Simulation summary

Crystal	Symmetry	Method	Remark	Heat of formation [eV/atom]	experiment
ScGe2TaO6	Pmm2	SevenNet-0 (machine-learned potential)	-	-2.26	-
O6 Sc1 Y3	R3, No. 146	rSCAN	doubtful: it includes the strain energy of another functional's geometry	-3.89	-
aluminum antimonide	I-4m2, No. 119	PET-OMAD-S (machine-learned potential)	-	0.04	AlSb (F-43m): formation enthalpy = -0.261 eV/atom (298 K)
Nb1 Pt1 Se2 Te2	P3m1, No. 156	rev-vdW-DF2	-	-0.28	-
CsN3	P4/mmm	PET-OMAD-S (machine-learned potential)	-	-0.26	CsN3 (tetragonal, I4/mcm): formation enthalpy = -20 kJ/mol, or -0.0518 eV/atom
Au1 Ga1 Mg1	P-62m, No. 189	SevenNet-0 (machine-learned potential)	-	-0.30	-
Mo1 S8 Sn1 W2	P-6m2, No. 187	PBE+D3(BJ)	-	-0.70	-
F2 O1 Sr2	Cmmm, No. 65	LAK	doubtful: it includes the strain energy of another functional's geometry	-3.53	-
Sr3CdF8	Pm-3m	PET-MAD-S 1.6 (machine-learned potential)	-	-3.82	-
Hf2 N2 Nb1	R3m, No. 160	LDA	doubtful: it includes the strain energy of another functional's geometry	-1.65	-
C1 Hf1 W1	Pnma, No. 62	r2SCAN	doubtful: it includes the strain energy of another functional's geometry	-0.45	-
Cd2 Mg1 S2 Se1	P3m1, No. 156	MS2	-	-0.90	-
Ge2 Si2 Ta1 W1	P4/mmm, No. 123	PBE	doubtful: it includes the strain energy of another functional's geometry	-0.20	-
aluminum oxide	R-3, No. 148	PBE+D3	doubtful: it includes the strain energy of another functional's geometry	-3.01	Al2O3 (R-3c): formation enthalpy = -1675 kJ/mol (298.15 K)
Pt2GeSi	Pmc21	PBEsol	-	-0.61	-
MoPt2-type VPt2	Immm, No. 71	r2SCAN	-	-0.60	formation enthalpy = -111.6 kJ/mol (direct synthesis calorimetry at 1473 K)
Ba2 F3 Ir2 N3	Fmm2, No. 42	SevenNet-l3i5 (machine-learned potential)	doubtful: it relaxed to a cell whose proportions differ from the given one's by over 8%	-1.30	-
Ge1 Mg2 O6 Zr1	Pmm2, No. 25	TPSS	doubtful: it includes the strain energy of another functional's geometry	-2.39	-
Ni1 Si8 Ti7	Cm, No. 8	SevenNet-l3i5 (machine-learned potential)	-	-0.68	-
Ir3 O8 Rh1	P2/m, No. 10	PBE	-	-0.81	-
VGa3	Pm-3n	PBE	not the ground state; doubtful: it includes the strain energy of another functional's geometry	0.08	-
ordered Sn0.125Si0.875	Cm, No. 8	rSCAN	doubtful: it includes the strain energy of another functional's geometry	0.10	-
lanthanum silver oxysulfide	P3m1, No. 156	r2SCAN+D3(BJ)-ATM	-	-1.95	-
As4 Rb7 V1	Pmn2_1, No. 31	PBE	-	-0.36	-
TaSnS4	P2/m	PBE+D3(BJ)	-	-0.81	-
Ge1 Se1 Sn1 Te1	P4/mmm, No. 123	PBEsol	doubtful: it includes the strain energy of another functional's geometry	-0.21	-
bismuth antimonate	Cmmm, No. 65	vdW-DF-cx	-	-1.22	-
Au1 Pd1	Fd-3m, No. 227	PBEsol	-	-0.05	-
Al11 Ni1 Ti4	P4mm, No. 99	PBE	-	-0.39	-
Al2 La1 O6 Y1	P4/mmm, No. 123	r2SCAN+rVV10	doubtful: it includes the strain energy of another functional's geometry	-3.64	-
Au1 In1 Te2	R-3m, No. 166	PBE	-	-0.25	-
Ge1 Mo1 Si7 W3	Imm2, No. 44	revPBE	doubtful: it includes the strain energy of another functional's geometry	-0.29	-